Calculated properties

the InCl (151) surface in Cmcm was studied in r2SCAN+rVV10 (remark: perhaps lowered by a distortion), where its surface energy per unit area equals 0.19 J/m². smithsonite (ZnCO₃) was studied in r2SCAN+rVV10, where its formation energy per atom equals -1.62 eV/atom. In the lab, ZnCO3 (R-3c) shows a formation enthalpy of -818.9 kJ/mol (smithsonite, 298.15 K, solubility). Si: the Si(001) surface with 4 O added, structure 8f2df3 was studied in r2SCAN, where its E − E_start equals -3.17 eV. normal spinel MgAl₂O₄ was studied in r2SCAN, where its bulk modulus K equals 201 GPa. In the lab, it shows a bulk modulus of 203.1 GPa (spinel). The (110) surface of Ba2IrAu in Fm-3m was studied in PBE, where its work function φ equals 2.79 eV. the La₂Th₃N₅ (001) surface in I4/mmm was studied in r2SCAN+rVV10, where its surface energy per unit area equals 0.81 J/m². K₄CaI₆ in R3̄c was studied in r2SCAN+rVV10, where its magnetic moment equals 0.00 μ_B/atom. Within r2SCAN+rVV10, SrCdSnS₄ in I4̄ is found to have a magnetic moment of 0.00 μ_B/atom. Within PBE, the LiBaRh (112̄0) surface in P6₃/mmc (a different cut) is found to have a surface energy per unit area of 0.60 J/m². Within r2SCAN+rVV10, Li₃(TeO₃)(OH) in P2₁/m is found to have an energy of the self-trapped hole level above the valence band maximum of 1.14 eV and an EST (hole) of 0.40 eV. Within HSE06+D3, NaSnN in P6₃mc is found to have a V/N of 16.6 Å^3/atom. Experimentally, NaSnN (P63mc) has a volume of 17.44 Å³/atom (220 K, diffraction). diamond (C), doped with 10^20.4 cm⁻³ B, grown at 1500 °C was studied in VASP (PBEsol), where its base-10 logarithm of the hole concentration per cm³ equals 20.40 and its chemical potential excess over saturation equals 0.261 eV.